Q: What does PBE+D3 give for defect chalcopyrite mercury indium selenide?
A: The formation energy is -0.43 eV/atom.

Task: estimate the AM05 result for orthorhombic cerium rhodium arsenide CeRhAs in Pnma.
Answer: c<sub>33</sub> 230 GPa, c<sub>44</sub> 53.5 GPa and c<sub>66</sub> 48.1 GPa

Q: What does r2SCAN meta-GGA give for CdI2-type MgI2 in P-3m1?
A: The computed minimum direct band gap is 4.53 eV.

Measurements on CdCr2Se4 (Fd-3m) find a bulk modulus of 81 GPa (powder, 300 K, synchrotron XRD in helium).
Q: What does GGA-PBEsol give for cadmium selenochromite spinel?
A: The bulk elastic modulus is 76 GPa.

Q: What does r2SCAN meta-GGA give for rhombohedral La-Ir compound LaIr<sub>3</sub> in R-3m?
A: The V/N is 18.5 Å3/atom.

Measurements on VPt2 (Immm) find a = 2.724 Å (X-ray powder diffraction, on the paper's own axes).
Task: estimate the revPBE+D3 result for MoPt2-type VPt2 in Immm.
Answer: length of lattice vector a 2.697 Å, b lattice parameter 3.764 Å and unit-cell edge length c 8.258 Å

Q: What does r²SCAN0 give for 6H-perovskite Ba<sub>3</sub>MgSb<sub>2</sub>O<sub>9</sub>?
A: The computed minimum direct band gap is 6.37 eV.

Q: What does DFT-LDA give for alpha-niobium hemicarbide in Pnma?
A: The length of lattice vector a is 10.807 Å, the b lattice parameter is 3.057 Å and the unit-cell edge length c is 4.918 Å.

Measurements on NiO (Fm-3m) find a C44 of 105 GPa.
Q: What does GGA-PBEsol give for NiO in Fm-3m?
A: The c<sub>33</sub> is 393 GPa, the c<sub>44</sub> is 53.3 GPa and the c<sub>66</sub> is 53.3 GPa.

When BiMn2O5 (Pbam) is measured, the bulk modulus is 138 GPa (synchrotron powder XRD in diamond anvil cell).
Task: estimate the AM05, Reuss's bound, as under hydrostatic pressure result for orthorhombic bismuth manganese oxide BiMn<sub>2</sub>O<sub>5</sub> in Pbam.
Answer: bulk elastic modulus 143 GPa

Task: estimate the r²SCAN+rVV10, corrected for spin-orbit coupling result for cubic Au-Hf-Al compound Au<sub>2</sub>HfAl in Fm-3m.
Answer: formation energy -0.55 eV/atom

Task: estimate the BLYP result for jamesonite Pb<sub>4</sub>FeSb<sub>6</sub>S<sub>14</sub> (remark: it relaxed far from the starting structure).
Answer: G<sub>iso</sub> 7.01 GPa, isotropic Young's modulus 17.2 GPa, Poisson's ratio of a randomly oriented polycrystal 0.225, c<sub>11</sub> 19.5 GPa, c<sub>12</sub> 6.1 GPa and c<sub>13</sub> 10.4 GPa

Task: estimate the HSE06 hybrid DFT result for B2 TiNi in Pm-3m.
Answer: net magnetization 1.00 Bohr magnetons per atom

Q: What does GGA-PBE give for Pb5S2I6 in C2/m?
A: The formation energy is -0.61 eV/atom.

In the lab, LiI (Fm-3m) shows a shear modulus of 10.89 GPa (rock salt, single crystal, 295 K, Hill average of single-crystal constants, ultrasonic pulse), a Young's modulus of 27.45 GPa (NaCl structure, polycrystal, 298 K, Voigt-Reuss-Hill average of single-crystal constants, from single-crystal elastic constants), a Poisson's ratio of 0.261 (rock salt, single crystal, 295 K, Hill average of single-crystal constants, ultrasonic pulse), a C11 of 29.07 GPa (NaCl structure, single crystal, 298 K, adiabatic, ultrasonic) and a C12 of 14 GPa (single crystal, 298 K).
Task: estimate the revPBE+D3 result for rock-salt lithium iodide.
Answer: G<sub>iso</sub> 19.4 GPa, isotropic Young's modulus 46.5 GPa, Poisson's ratio of a randomly oriented polycrystal 0.200, c<sub>11</sub> 53.7 GPa, c<sub>12</sub> 11.9 GPa and c<sub>13</sub> 11.9 GPa

Task: estimate the optB86b-vdW result for cubic boron antimonide in F-43m.
Answer: formation energy 0.36 eV/atom

Q: What does RPBE give for monoclinic aluminium tribromide in P2<sub>1</sub>/c (remark: it relaxed far from the starting structure)?
A: The length of lattice vector a is 8.396 Å, the b lattice parameter is 9.325 Å, the unit-cell edge length c is 11.697 Å and the unit cell parameter beta is 96.95 degrees.

Q: What does r²SCAN+D4 give for cubic Sc-Co compound ScCo<sub>2</sub> in Fd-3m?
A: The spin moment per Sc atom is 0.42 Bohr magnetons and the spin moment per Co atom is 1.51 Bohr magnetons.

When NaF (Fm-3m) is measured, the bulk modulus is 48 GPa (rocksalt, adiabatic).
Task: estimate the HSE06 hybrid DFT result for rock-salt sodium fluoride in Fm-3m.
Answer: bulk elastic modulus 50 GPa

Measurements on TlTaS3 (Pnma) find a volume of 22.97 Å³/atom (diffraction).
Q: What does r²SCAN+D3 give for TlTaS3 in Pnma?
A: The V/N is 23.0 Å3/atom.

In the lab, RbAg2SbS4 (P3221) shows a = 6.63, c = 16.7 Å (crystal structure determination).
Task: estimate the revPBE result for trigonal RbAg<sub>2</sub>SbS<sub>4</sub> in P3<sub>2</sub>21 (remark: it relaxed far from the starting structure).
Answer: length of lattice vector a 6.802 Å and unit-cell edge length c 19.403 Å

Task: estimate the r²SCAN0 result for cubic cobalt titanium silicide Co<sub>2</sub>TiSi in Fm-3m.
Answer: V/N 11.8 Å3/atom

As measured, LaPt (Cmcm) has a formation enthalpy of -1.03 eV/atom (298 K, high temperature calorimetry).
Q: What does r²SCAN+rVV10, corrected for spin-orbit coupling give for orthorhombic La-Pt compound LaPt in Cmcm?
A: The formation energy is -1.20 eV/atom.

As measured, CoNb2O6 (Pbcn) has a volume of 11.32 Å³/atom (diffraction).
Q: What does PBE+D3 give for orthorhombic cobalt(II) niobate in Pbcn (remark: D3 may have made this false)?
A: The V/N is 11.3 Å3/atom.